First-principles data

| Formula | Symmetry | Case | observed | Method | Calculated smallest direct gap [eV] |
|---|---|---|---|---|---|
| TiSe2(001) | Fd-3m | 7.5 Å slab | TiSe2 (P-3c1): band gap 0.11 eV (film, 2 layers, 10 K, ARPES) | HISS | 0.786 |